Computed values

MoW2Al3 [P2/m]; PET-OMat-S (machine-learned potential); volume: 15.8 Å³/atom
CdZn3S4 [Amm2]; r²SCAN; lowest optical phonon at the zone centre (negative if imaginary): 25.02 cm⁻¹; mean lattice thermal conductivity at 300 K: 5.942 W/(m K); mean lattice thermal conductivity at 300 K with a single isotope of each element: 6.078 W/(m K)
Au2Ta [P6/mmm]; PET-MAD-S 1.6 (machine-learned potential); highest zone-centre vibration of the computed cell: 175.4 cm⁻¹
AlCdF6 [R-3]; PET-MAD-S 1.6 (machine-learned potential) (remark: without LO-TO splitting); highest zone-center phonon: 584 cm-1
ThSiO4 [I41/amd]; r²SCAN; volume: 13.5 Å³/atom [measured: volume 13.45 Å³/atom (diffraction)]
InAu5 [P-62m]; HSE; formation energy: -0.11 eV/atom
AgTi3 [Pm-3n], biaxially strained by -2% in the (001) plane; DFT-LDA; calculated band gap: 0.00 eV
AlGaBNAs2 [Cm]; HSE; density of states within about 0.4 eV of the Fermi level: 0.031 states/eV per atom